{"formula": "Al₁₂W₅N₁₃", "sg": "I4̄m2, No. 119", "xc": "r²SCAN", "cell volume per atom [Å3/atom]": 11.3}
{"formula": "Pt₄SeS₃", "sg": "I4̄2m, No. 121", "xc": "r²SCAN", "cell volume per atom [Å3/atom]": 19.4}
{"formula": "Ga₅Sb₄P", "sg": "I4̄, No. 82", "xc": "r²SCAN", "cell volume per atom [Å3/atom]": 26.9}
{"formula": "NaBiSb", "sg": "P6̄m2, No. 187", "xc": "r2SCAN+rVV10", "cell volume per atom [Å3/atom]": 28.9}
{"formula": "Be₃SiAs₂Te₂", "sg": "P4̄m2, No. 115", "xc": "r²SCAN", "cell volume per atom [Å3/atom]": 20.6}
{"formula": "KNaCaSiS₄", "sg": "I2₁2₁2₁, No. 24", "xc": "HSE06", "cell volume per atom [Å3/atom]": 23.3}
{"formula": "Li₂PdSn", "sg": "F4̄3m, No. 216", "xc": "r²SCAN", "cell volume per atom [Å3/atom]": 15.9}
{"formula": "Ni7GeO12", "sg": "P1", "xc": "r2SCAN+U", "cell volume per atom [Å3/atom]": 9.2}
{"formula": "BaGa4Te7", "sg": "Pmn21", "xc": "r2SCAN+rVV10", "cell volume per atom [Å3/atom]": 32.8}
{"formula": "FeRuSi₂", "sg": "P2₁, No. 4", "xc": "r²SCAN", "cell volume per atom [Å3/atom]": 12.3}
{"formula": "Hg₂W₃MoSe₆S₂", "sg": "R3̄m, No. 166", "xc": "r2SCAN+rVV10", "cell volume per atom [Å3/atom]": 21.2}
{"formula": "Ba₂HfTe₄", "sg": "Pbam, No. 55", "xc": "r2SCAN+rVV10", "cell volume per atom [Å3/atom]": 37.5}
{"formula": "AsP", "sg": "P6₃mc, No. 186", "xc": "r2SCAN+D4", "cell volume per atom [Å3/atom]": 22.6}
{"formula": "hafnium titanate", "sg": "I4₁/amd, No. 141", "xc": "r2SCAN+U", "cell volume per atom [Å3/atom]": 12.2}
{"formula": "Ta₂Nb₂V₇Ge", "sg": "P3̄m1, No. 164", "xc": "PBEsol", "cell volume per atom [Å3/atom]": 14.6}
{"formula": "LaBO3", "sg": "Pmma", "measured": "LaBO3 (Pnma): volume = 12.52 Å³/atom (diffraction)", "xc": "r²SCAN", "cell volume per atom [Å3/atom]": 13.3}